Calculated properties

Crystal, Space group, System, Functional, Remark, Volume per atom [Å³ per atom], lab value
trigonal VMnInF6, "P312, #149", -, DFT (PBEsol), -, 16.4, -
monoclinic ordered Ta0.5Nb0.5C, "P2/m, #10", "ordered, space group P4/mmm", PET-MAD-S 1.6 (machine-learned potential), -, 11.2, -
tetragonal ordered CaSn0.5Ge0.5O3, "I4/m, #87", -, HSE06 hybrid DFT, -, 11.4, -
monoclinic VAg2PO6, "C2/m, #12", -, DFT (PBEsol), -, 12.2, volume 12.33 Å³/atom (diffraction)
MgCl2, Fm-3m, -, PET-OMAD-S (machine-learned potential), -, 20.7, MgCl2 (P-3m1): volume 22.68 Å³/atom (diffraction)
trigonal PtIrBaO6, "P312, #149", (0001) in-plane biaxial strain of -0.5%, DFT (PBEsol), doubtful, 15.0, -
tetragonal In4PN2Sb, "I-4, #82", -, r2SCAN meta-GGA, -, 21.8, -
rhombohedral C5As4, "R3c, #161", under an applied pressure of 2 GPa, rev-vdW-DF2, -, 13.4, -
hexagonal AuSrAs, "P-6m2, #187", -, HSE06 hybrid DFT, -, 25.1, -
rhombohedral ordered Mg0.5Cd0.5S0.5Se0.5, "R3m, #160", -0.75% axial strain in the [0001] direction, DFT (PBEsol), -, 25.2, -
tetragonal NiRu3, "I4/mmm, #139", under an applied pressure of 2 GPa, CHGNet 0.3.0 (machine-learned potential), -, 13.1, -
MgGa2S2Se2, P1, -, HSE06 hybrid DFT, -, 24.1, -
tetragonal NiAgCo2, "P4/mmm, #123", -, SOGGA11, -, 13.3, -
tetragonal ordered SrTa0.5Nb0.5NO2, "P4cc, #103", under an applied pressure of 5 GPa, DFT (PBEsol), -, 12.6, -
Ag2CO3, P21/m, -1% uniaxial strain along [001], r2SCAN meta-GGA, -, 12.5, unstrained Ag2CO3 (P21/m): volume 12.57 Å³/atom (diffraction)
triclinic ordered In0.25Ga0.75P0.25As0.5Sb0.25, "P1, #1", -, r2SCAN meta-GGA, -, 24.9, -
SnO, Cmce, at 4 GPa, r²SCAN+D3(BJ), -, 16.0, SnO (P4/nmm) at ambient pressure: volume 17.46 Å³/atom (diffraction)
monoclinic Ni3CoHf2Si4, "Cm, #8", -, PET-OMAD-S (machine-learned potential), -, 13.2, -
tetragonal HgPb3Te4, "P4/mmm, #123", under an applied pressure of 2 GPa, r2SCAN meta-GGA, -, 32.0, -
Y2CuZn4Ga3, P-4m2, -, HSE06 hybrid DFT, -, 18.0, -
LuGa2Al4P7, Imm2, -, r2SCAN meta-GGA, -, 21.5, -
rhombohedral InKO2, "R-3m, #166", -, DFT (PBEsol), -, 16.9, -
In5GaP3Sb3, Pmm2, -, WC, -, 29.3, -
trigonal Pb2Zr6O, "P-3m1, #164", -, PET-MAD-S 1.6 (machine-learned potential), -, 20.5, -
tetragonal PbPd5As, "P4/mmm, #123", (001) in-plane biaxial strain of -0.8%, PET-MAD-S 1.6 (machine-learned potential), -, 16.6, -
orthorhombic CuC2N3, "Pnma, #62", -, DFT (PBEsol), -, 13.8, -
orthorhombic ordered AlP0.2As0.6Sb0.2, "Imm2, #44", "Imm2 configuration, 40% heteroatomic pairs", HSE06 hybrid DFT, -, 23.6, -
Pb2FeWO6, Fm-3m, -, DFT (PBEsol), -, 12.6, -
rhombohedral RuFeCa3S8, "R3m, #160", -, r2SCAN meta-GGA, -, 22.0, -
AlB5N6, P3m1, -, PET-MAD-S 1.6 (machine-learned potential), -, 6.6, -
tetragonal Pt2CaAs, "I-42d, #122", -, PET-MAD-S 1.6 (machine-learned potential), -, 25.7, -
trigonal MnBa3Sb2O6, "P-3m1, #164", under an applied pressure of 9 GPa, r2SCAN meta-GGA, -, 15.8, -